Simulation summary

* X2-yttrium orthosilicate, under biaxial strain of +1% in the (010) plane: DFT-r2SCAN length of lattice vector a 14.59 Å, unit-cell parameter b 6.709 Å, c lattice constant 10.53 Å, density 4.356 g/cm^3, average nearest-neighbor distance ⟨d_NN⟩ 1.853 Å, minimum first-shell coordination distance d_min of Si 1.622 Å; vs measured: Y2SiO5 (C2/c): a = 14.406, b = 6.728, c = 10.421 Å (diffraction, on the paper's own axes); unstrained Y2SiO5 (C2/c): density 4.44 g/cm³ (single crystal, X-ray density, X-ray diffraction)
* La2VNiO6 in R-3, +0.5% biaxial strain in the (0001) plane: PET-OMat-S (machine-learned potential) (remark: not the ground state) strain-induced change in total energy 0.569 meV/atom, mean in-plane normal stress in the tension-positive convention 1.494 GPa
* GeBr₂ (germanium dibromide) in P6₃mc: DSH theoretical bandgap 3.34 eV
* Rh₂Ni in P-3m1: DFT (LDA) (remark: doubtful: it includes the strain energy of another functional's geometry) ΔH_f 0.07 eV per atom
* Cd4IrAuIn2 in P-6m2: mBEEF V/N 20.6 Å³/atom
* ordered Mo₀.₂₅W₀.₇₅S₂ in Imm2, uniaxially strained by -1% along [100]: rev-vdW-DF2 V/N 17.8 Å³/atom
* Sr₃Sc₃Ge₂NbO₁₄ in P321: MACE-MPA-0 (machine-learned potential) V/N 14.8 Å³/atom
* cubic silver tantalate: DFT-PBEsol bulk modulus K 222 GPa
* KInAs in C2/m: DFT-HSE06 (remark: doubtful: it includes the strain energy of another functional's geometry) ΔH_f -0.51 eV per atom
* CrIr₃ in Pm-3m: AM05 density of states within about 0.2 eV of the Fermi energy 0.711 states/eV per atom, mean carrier speed at the Fermi energy 5.794 10⁵ m/s, spin polarization around the Fermi energy 38.69 %, maximum local spin moment 1.554 Bohr magnetons
* BaIrGeO₆ in P312, under biaxial strain of +1% in the (0001) plane: rSCAN density of states within about 0.2 eV of the Fermi energy 0.888 states/eV per atom, maximum local spin moment 0.000 Bohr magnetons
* Ir₂Te in P6₃/mmc: MS2 density of states within about 0.2 eV of the Fermi energy 0.934 states/eV per atom